First-principles data

1. Y2Fe14Ga3C2 (C2/m): r2SCAN volume 13.2 Å³ per atom
2. Sc5Co4Si10 (P4/mbm): r2SCAN volume 14.7 Å³ per atom [measured: volume 14.94 Å³/atom (diffraction)]
3. Ca2CuNSe (P4/mmm): r2SCAN volume 18.3 Å³ per atom
4. Pd2PtSn4 (C2/m): r2SCAN volume 21.3 Å³ per atom
5. Mg6IrAg2 (P-3m1): r2SCAN volume 18.3 Å³ per atom
6. Pt2O3F2 (P-1): r2SCAN volume 11.3 Å³ per atom
7. Li3PtIn3O8 (R-3m): r2SCAN volume 11.4 Å³ per atom
8. MgMn2F6 (R-3): r2SCAN+U volume 15.0 Å³ per atom
9. YNi4In6 (I-42m): r2SCAN volume 19.0 Å³ per atom
10. C9H15F3O3 (P63): r2SCAN+rVV10 volume 8.4 Å³ per atom
11. Ta6Nb5Sb (Immm): r2SCAN volume 18.2 Å³ per atom
12. Cu3Ni3S8 (R-3m): r2SCAN volume 15.7 Å³ per atom
13. Ba2Cu3Al5 (Ibam): r2SCAN volume 21.6 Å³ per atom
14. Ra2CdNpO6 (Fm-3m): r2SCAN+U volume 16.4 Å³ per atom
15. Ta2VCr3 (R-3m): r2SCAN volume 13.9 Å³ per atom
16. GaZr6N4 (Cmcm): r2SCAN volume 14.3 Å³ per atom